DFT results

DFT (PBE) gives SnGeSi10 (space group Cm, No. 8) a unit cell dimension a of 20.53 Å, a b-axis lattice constant of 3.947 Å, a length of lattice vector c of 6.844 Å, a crystal density of 2.998 g/cm3, an average distance from each atom to its closest neighbor of 2.380 Å and an interaxial angle β in the conventional cell of 109.4 deg.

DFT (PBEsol) gives Hf4ZrN5 (space group R-3m, No. 166) (external pressure of 9 GPa) a relative volume change of -2.908 %.

MACE-MPA-0 (machine-learned potential) gives Ge2Sb2Se5 (space group Cm, No. 8) ((010)-plane biaxial strain: +1.6%) an energy difference ΔE with respect to the unstrained lattice of 10.25 meV/atom and an average of the two in-plane principal stresses (tension taken as positive) of 0.933 GPa.

HSE06@PBE predicts that a 2D form of MoO3 (both in-plane lattice constants changed by +0.5%) has an ionisation energy of 9.61 eV.

r²SCAN+rVV10 gives Ba2FeNbO6 (space group P4/mmm) (-3% biaxial strain in the (110) plane, other dimensions held) (remark: not the ground state) an electronic density of states near the Fermi level (within about 0.2 eV) of 0.141 states/eV per atom, an electron spin polarization in an energy window around EF of -39.99 % and a maximum spin magnetic moment on a single atom of 3.939 Bohr magnetons.

DFT (PBEsol) predicts that Zn2Ag2AlAs (space group P4mm) has a crystal density of 7.325 g/cm3, an average distance from each atom to its closest neighbor of 2.636 Å, a unit cell dimension a of 4.011 Å, a length of lattice vector c of 6.317 Å and a Zn-site bond length averaged over the 4 nearest neighbours of 2.726 Å.

DFT (LDA) predicts that Rb2SBr3I3 (space group R3m, No. 160) (+3% shear deformation between [0001] and [1-100]) (remark: doubtful) has a hole effective mass (harmonic mean over directions) of 0.756 m0.

MACE-MPA-0 (machine-learned potential) gives TiNbCo4 (space group F-43m, No. 216) a bulk elastic modulus of 203 GPa.

DFT (PBEsol) gives Mg7La (space group P4/mmm) a frequency of the lowest Γ-point optical mode (negative values denote imaginary frequencies) of 71.90 1/cm.

DFT (PBE) predicts that ScCu2InO4 (space group P-3m1) has a single-crystal elastic constant C33 of 332.7 GPa, a single-crystal elastic constant C44 of 19.99 GPa, a Poisson's ratio (Voigt–Reuss–Hill average) of 0.354, a polycrystalline P-wave velocity of 5.852 km/s, a shear sound speed (polycrystalline) of 2.781 km/s and a Debye temperature ΘD from the average sound velocity of 390.2 K.

DFT (PBE) predicts that Mg2HgSeTe2 (space group I-4m2) has a calculated band-gap energy of 0.71 eV.

DFT (PBE) predicts that a sheet of WTe2 has an ionisation energy of 4.70 eV.

DFT (PBEsol) predicts that GaSc5N6 (space group P-6m2, No. 187) (remark: without LO-TO splitting) has an ω_max(Γ) of 683 1/cm.

DFT (PBEsol) predicts that Ba2LaAg5S6 (space group C2/m, No. 12) has a unit cell dimension a of 13.78 Å, a b-axis lattice constant of 4.225 Å, a length of lattice vector c of 11.03 Å, a crystal density of 5.937 g/cm3, an average distance from each atom to its closest neighbor of 2.607 Å and an interaxial angle β in the conventional cell of 93.88 deg. In the lab, it shows a = 13.909, b = 4.229, c = 11.213 Å (single crystal, 115 K, single-crystal X-ray diffraction, on the paper's own axes).

DFT (PBE) gives Cu2InGaO4 (space group P-3m1, No. 164) (remark: doubtful) a hole effective mass (harmonic mean over directions) of 3.140 m0.

DFT (PBEsol) gives ScAlPAs (space group Cc, No. 9) a Sc-site bond length averaged over the 4 nearest neighbours of 2.590 Å.

DFT (PBE) gives HoCo5Ga (space group Pnma, No. 62) a ΔHf of -0.21 eV per atom.

DFT (PBEsol) predicts that a sheet of Ni2AsI has an average distance from each atom to its closest neighbor of 2.399 Å, a geometric thickness (center to center of the outermost atoms) of 3.393 Å, a unit cell dimension a of 3.576 Å and a Ni-site bond length averaged over the 8 nearest neighbours of 2.499 Å.

rSCAN predicts that BaCuF4 (space group Cmc2_1, No. 36) ((001)-plane biaxial strain: -1.5%) has a net magnetic moment μ of 0.17 Bohr magnetons per atom.

GFN1-xTB (tight binding) predicts that 3C-SiC (space group F-43m, No. 216) ((001)-plane biaxial strain: +0.5%) has a calculated min. direct gap of 3.820 eV. Measurements on unstrained SiC (cubic, F-43m) find a smallest direct gap of 6.0 eV (300 K).

DFT (r2SCAN) gives WCoCuAl (space group P4mm) (+1% uniaxial strain along [100]) a length of lattice vector c of 6.428 Å, a crystal density of 10.90 g/cm3, an average distance from each atom to its closest neighbor of 2.465 Å, a minimum distance from Cu to its nearest neighbors of 2.474 Å, a d_max from Cu to its first coordination shell of 2.825 Å and an average lateral strain of -0.369 %.

PW91 predicts that WMnO4 (space group Cmmm, No. 65) (remark: doubtful: it includes the strain energy of another functional's geometry) has a ΔHf of -1.91 eV per atom. Experimentally, WMnO4 (P2/c) has a formation enthalpy of -312.5 kcal/mol (298 K, combustion calorimetry).

HSE06@PBE predicts that WMoS6 (space group P2_1, No. 4) has a calculated band-gap energy of 1.51 eV.

PET-MAD-S 1.6 (machine-learned potential) predicts that Cu4SbAs (space group P4mm, No. 99) (remark: without LO-TO splitting) has an ω_max(Γ) of 209 1/cm.